Simulation summary

YAg2 [I4/mmm], on the lattice of ScAg2
functional: PET-OMAD-S (machine-learned potential)
remark: without LO-TO splitting
highest Γ-point phonon frequency: 221 cm^-1

WMoSe$_4$ [Pmmn], -4.5% [001] uniaxial strain, lateral dimensions fixed
functional: PBE+D3(BJ)
remark: without LO-TO splitting
highest Γ-point phonon frequency: 346 cm^-1

cuprite (cuprous oxide), biaxially strained by +0.8% in the (001) plane
functional: GGA-PBEsol
remark: without LO-TO splitting
highest Γ-point phonon frequency: 661 cm^-1
experiment: unstrained Cu2O (Pn-3m): highest zone-centre phonon 79 meV, or 637 cm⁻¹ (Γ4- (Γ15-) mode)

HgIn2Se4 [I-4]
functional: r²SCAN
remark: without LO-TO splitting
highest Γ-point phonon frequency: 214 cm^-1

CuScHfTiO6 [R3]
functional: SevenNet-l3i5 (machine-learned potential)
remark: without LO-TO splitting
highest Γ-point phonon frequency: 633 cm^-1

SiGe [P-6m2], +0.8% strain applied along the [11-20] axis
functional: Tersoff (force field)
remark: without LO-TO splitting
highest Γ-point phonon frequency: 505 cm^-1
experiment: Si0.5Ge0.5 (diamond-type random alloy, Fd-3m): highest zone-centre phonon 490 cm⁻¹ (film, 300 K, Raman scattering)

mercurous nitrate [R3m]
functional: MACE-MPA-0 (machine-learned potential)
remark: doubtful: it relaxed to a cell whose proportions differ from the given one's by over 8%; without LO-TO splitting
highest Γ-point phonon frequency: 1267 cm^-1

CoTe2, sheet
functional: PET-OMat-S (machine-learned potential)
remark: without LO-TO splitting
highest Γ-point phonon frequency: 212 cm^-1

Sr2ZnN2 [I4/mmm]
functional: GGA-PBEsol
remark: without LO-TO splitting
highest Γ-point phonon frequency: 663 cm^-1

zirconium titanate [P2/c]
functional: r²SCAN
remark: without LO-TO splitting
highest Γ-point phonon frequency: 814 cm^-1
experiment: ZrTiO4 (zirconium titanate, Zr/Ti disordered, Pbcn): highest zone-centre phonon 790 cm⁻¹ (powder, Raman spectroscopy)

HfZrC$_2$ [R-3m], biaxially strained by -1% in the (0001) plane
functional: GGA-PBE
remark: without LO-TO splitting
highest Γ-point phonon frequency: 687 cm^-1

InCu$_2$AuSn$_2$ [I4mm]
functional: PET-OMat-S (machine-learned potential)
remark: without LO-TO splitting
highest Γ-point phonon frequency: 166 cm^-1

CaCu$_2$Si$_2$ [I4/mmm]
functional: GGA-PBEsol
remark: without LO-TO splitting
highest Γ-point phonon frequency: 406 cm^-1

Y$_2$VCrO$_6$ [P4/mmm]
functional: SevenNet-0 (machine-learned potential)
remark: without LO-TO splitting
highest Γ-point phonon frequency: 750 cm^-1

TiTaSi$_2$ [P-6m2]
functional: DFT-LDA
remark: without LO-TO splitting
highest Γ-point phonon frequency: 425 cm^-1

PtLi [Pm-3m]
functional: optB86b-vdW
remark: without LO-TO splitting
highest Γ-point phonon frequency: 441 cm^-1